| crystal | space group | system | theory | result | experimental value |
|---|---|---|---|---|---|
| C3H6N8 | P-1 | at 0.5 GPa | PET-OMAD-S+D3(BJ) (machine-learned potential) | volume per atom 8.0 Å3/atom | C3H6N8 (P-1) at ambient pressure: volume 8.57 Å³/atom (150 K, diffraction) |
| La4Al3Ga | No. 12 | - | r2SCAN | B0 55 GPa | - |